DFT results

Crystal	Space group	Case	Theory	Magnetization M [Bohr magnetons per atom]	experimental value
K1 La1 Mn2 O6	P4/mmm	ferromagnetic order	DFT-PBEsol	0.60	-
TiVO4	Pmn21	+0.5% biaxial strain in the (001) plane	DFT-PBEsol	0.17	-
antiperovskite Mn3GaC	Pm-3m	on the lattice of Mn3AlC	DFT-PBEsol	0.78	unstrained Mn3GaC (Pm-3m): saturation moment per atom 0.6622 μB (powder, in a saturating field, 4.2 K, high-field magnetisation)
Cu2 Pt1 Rh1	P4/mmm	-	DFT-PBEsol	0.22	-
Co1 Fe6 Ni2 Pd1	P4mm	ε_[100] = -3%, uniaxial	DFT-PBEsol	1.87	-
Nb1 O4 V1	I-4m2	+1% isotropic strain within the (100) plane	DFT-PBE	0.31	-
ZnMn3Te4	P-3m1	on the lattice of CdMn3Te4	DFT-PBEsol	1.52	-
Mn2 Sb1	P4/nmm	↑↓↑↓ spin stacking of (100) planes	DFT-PBE	0.00	Mn2 Sb1 (P4/nmm): net moment 0.58 μB/atom (roughly, on a bulk sample)
Fe1 O2 Se2 Ta1	P2/m	-	DFT-PBEsol	0.00	-
Gd1 Sc1 Te2	R-3m	-	DFT-PBEsol	1.69	-
Bi2 Cl1 O4 Pr1	P4/mmm	-	DFT-PBEsol	0.23	-
Nb1 O4 Ti1	I-4m2	+1.6% isotropic strain within the (001) plane	DFT-PBE	0.10	-
B20 MnSi	-	-	DFT-PBEsol	0.46	saturation moment per atom 0.2 μB (below Curie temperature)
Cr1 N2 Nb1	R-3m	-	DFT-PBEsol	0.46	-
LuFe4Al8	I4/mmm	at 4 GPa	DFT-PBEsol	0.35	-
Mo1 Re1 Se8 W2	P3m1	-	PBE+D3(BJ)	0.02	-